Calculated properties

* PZT 50/50 (Pb2ZrTiO6) in P4mm, at 2.5 GPa: PBE (remark: doubtful: it includes the strain energy of another functional's geometry) relative enthalpy ΔH vs. the P4/mmm polymorph -30.48 meV per atom
* BiPN2F2, sheet: PBE+D3(BJ) IP 5.3 eV
* CoPd in R-3m, -1% uniaxial strain along [0001]: PET-OMat-S (machine-learned potential) energy difference ΔE with respect to the unstrained lattice 1.113 meV per atom, uniaxial stress (+ tensile, − compressive) -2.710 GPa
* CdBiS2Cl in Pnma, -1% biaxial strain in the (100) plane: PBEsol a-axis lattice constant 9.496 angstrom, lattice parameter b 3.915 angstrom, length of lattice vector c 12.40 angstrom, volumetric mass density 6.068 g cm⁻³, mean nearest-neighbor separation 2.607 angstrom, shortest bond length from Cl to its first coordination sphere 2.664 angstrom [experiment: CdBiS2Cl (Pnma): a = 9.541 Å (293.15 K, X-ray diffraction, on the paper's own axes)]
* cubic antiperovskite Ca3SbN, +2% uniaxial strain along [110]: PET-OMat-S (machine-learned potential) (remark: without LO-TO splitting) highest Γ-point phonon frequency 319 1/cm
* VSn3S7Te in R3m: SevenNet-0 (machine-learned potential) formation enthalpy -0.5 eV/atom
* ordered Sn0.5Ge0.5 in F-43m: PBEsol B0 47 GPa
* HfSi3O8 in Cmmm: PET-OMat-S (machine-learned potential) (remark: without LO-TO splitting) highest Γ-point phonon frequency 890 1/cm
* Mn3S4 in Fd-3m: PBE V/N 18 Å³ per atom
* ordered CoGe0.25Si0.75 in R3: GFN1-xTB (tight binding) V/N 12 Å³ per atom
* silicon-II, +4.5% uniaxial strain along [110], other dimensions held: GFN1-xTB (tight binding) minimum optical phonon frequency ω_min at the Γ point (imaginary modes negative) 124.6 1/cm
* Ti4AlGeC2 in P-6m2, +2.4% biaxial strain in the (0001) plane, other dimensions held: PBE near-Fermi-level density of states (DOS, window half-width ≈ 0.2 eV) 0.396 states/eV per atom, energy difference ΔE with respect to the unstrained lattice 16.89 meV per atom, mean in-plane stress σ∥ (positive = tensile) 8.020 GPa
* ordered Ge0.5Si0.5O2 in P-42_1m, +2.4% biaxial strain in the (100) plane: rigid-ion Morse (force field) energy difference ΔE with respect to the unstrained lattice 17.65 meV per atom, mean in-plane stress σ∥ (positive = tensile) 12.85 GPa
* GeS in P63mc: LDA V/N 23 Å³ per atom [experiment: GeS (Pnma): volume 20.48 Å³/atom (diffraction)]
* GaB2N2Sb in Cm: PET-OMAD-S (machine-learned potential) minimum optical phonon frequency ω_min at the Γ point (imaginary modes negative) 77.92 1/cm
* Sn2S3Se in P3m1: LDA V/N 22 Å³ per atom
* Zr3Mo3CN5 in P3m1: MACE-MPA-0 (machine-learned potential) (remark: without LO-TO splitting) highest Γ-point phonon frequency 494 1/cm
* PbMg5SeTe5 in P3m1: HSE06@PBE calculated energy gap 2.0 eV
* rhenium ditelluride (ReTe2) in P-3m1: LDA V/N 24 Å³ per atom
* W2VN3 in Immm: MACE-MPA-0 (machine-learned potential) (remark: not the ground state) V/N 10 Å³ per atom
* molybdenum diboride (MoB2) in P6_3/mmc: r2SCAN (remark: without LO-TO splitting) highest Γ-point phonon frequency 768 1/cm
* ScInSn in F-43m: LDA (VWN) near-Fermi-level density of states (DOS, window half-width ≈ 0.2 eV) 1.058 states/eV per atom, ⟨vF⟩ 3.923 10⁵ m/s
* ZnSe in P42/mnm: PBEsol (remark: doubtful) polycrystalline shear wave velocity 1.920 km/s [experiment: ZnSe (F-43m): transverse speed of sound 2.46 km/s]
* Ag4PdCuSn2 in Pm, -0.75% biaxial strain in the (001) plane: PBEsol V/N 17 Å³ per atom